Measurements on undoped GeS2 (amorphous) find an optical gap of 3.07 eV. DFT-PBEsol predicts that Ir substituting for Ge in GeS2 (space group I-42d) (25% Ir) has a calculated largest energy gap near the Fermi level of 0.428 eV and a calculated gap between the highest occupied and lowest unoccupied levels of 0.000 eV.
DFT-HSE06 predicts that a neutral Pb-on-Th antisite in Rb2ThPbS4 (space group P2/m) (32-atom cell) (remark: doubtful: the k-mesh, or the interpolation on it, may be too coarse) has a calculated largest energy gap near the Fermi level of 2.602 eV and a calculated gap between the highest occupied and lowest unoccupied levels of 0.000 eV.
BEEF-vdW predicts that a substitutional Se impurity at the S site (Se_S) (next to 1 Ag, 1 Ga and 2 Zn) in AgZnGaS3 (space group Cm) (1 out of 18) has a calculated largest energy gap near the Fermi level of 0.902 eV and a calculated gap between the highest occupied and lowest unoccupied levels of 0.902 eV.
Experiment gives CdS0.6Te0.4 (alloy) an optical gap of 1.54 eV (film, direct allowed transition, Tauc plot). DFT-HSE06 gives a substitutional P impurity at the S site (P_S) (site 3 of 3) in Cd5S3Te2 (space group Cm) (1 out of 9) a calculated largest energy gap near the Fermi level of 1.316 eV and a calculated gap between the highest occupied and lowest unoccupied levels of 0.000 eV.
DFT-HSE06 predicts that Br substituting for S (site 1 of 3) in Cd5ZnS6 (space group P31m) (1 in 18) has a calculated largest energy gap near the Fermi level of 2.148 eV and a calculated gap between the highest occupied and lowest unoccupied levels of 0.000 eV.
DFT-r2SCAN predicts that a neutral P-on-Zn antisite (P_Zn) in Fr4ZnP2 (space group R-3m) (28-atom simulation cell) has a calculated largest energy gap near the Fermi level of 0.209 eV.
DFT-HSE06 gives BaPdCl4 (space group Pbcn) (remark: doubtful) a calculated largest energy gap near the Fermi level of 3.104 eV.
In the lab, ScNbO4 (P2/c) shows an optical gap of 4.8 eV (from a fit with excitons, not a Tauc plot, at room temperature, by diffuse reflectance, on a powder). DFT-r2SCAN gives a substitutional Ba impurity at the Sc site (Ba_Sc) in wolframite-type scandium niobate (1 out of 4) a calculated largest energy gap near the Fermi level of 2.842 eV and a calculated gap between the highest occupied and lowest unoccupied levels of 0.524 eV.
DFT-r2SCAN gives a substitutional Zn impurity at the Ga site (Zn_Ga) (site 1 of 2) in In3Ga2Al3As8 (space group Cm) (1 out of 6) a calculated largest energy gap near the Fermi level of 0.778 eV and a calculated gap between the highest occupied and lowest unoccupied levels of 0.000 eV.
optB86b-vdW gives P substituting for O (site 1 of 3) in WAlO4 (space group C2/m) (12.5% P) a calculated largest energy gap near the Fermi level of 0.403 eV and a calculated gap between the highest occupied and lowest unoccupied levels of 0.000 eV.
DFT-HSE06 gives Sn5GeSi4 (space group Cm) a calculated largest energy gap near the Fermi level of 0.846 eV and a calculated gap between the highest occupied and lowest unoccupied levels of 0.846 eV.
DFT-HSE06 gives a two-dimensional (2D) nanosheet of WMoS4 a calculated largest energy gap near the Fermi level of 2.254 eV and a calculated gap between the highest occupied and lowest unoccupied levels of 2.254 eV.
Experiment gives undoped MgSe (zinc blende, F-43m) a band gap of 4.05 eV (300 K). DFT-r2SCAN gives a substitutional W impurity at the Mg site (W_Mg) in zinc-blende magnesium selenide (1 out of 27) a calculated largest energy gap near the Fermi level of 1.515 eV and a calculated gap between the highest occupied and lowest unoccupied levels of 0.000 eV.
DFT-HSE06 gives a substitutional Ag impurity at the Mg site (Ag_Mg) (next to 1 S and 3 Se) in Mg2Cd3S2Se3 (space group Cm) (1 out of 6) a calculated largest energy gap near the Fermi level of 1.952 eV and a calculated gap between the highest occupied and lowest unoccupied levels of 0.000 eV.
When undoped MgTi2O5 (pseudobrookite, Cmcm) is measured, the band gap is 3.4 eV. mBEEF predicts that a substitutional Si impurity at the O site (Si_O) (next to 2 Mg and 2 Ti) in karrooite (magnesium dititanate) (1 out of 30) has a calculated largest energy gap near the Fermi level of 1.946 eV and a calculated gap between the highest occupied and lowest unoccupied levels of 0.675 eV.
LC-ωPBE predicts that a neutral O vacancy (4-fold site) in SrPdPt2O6 (space group Cmmm) (30-atom cell) has a calculated largest energy gap near the Fermi level of 4.788 eV and a calculated gap between the highest occupied and lowest unoccupied levels of 4.788 eV.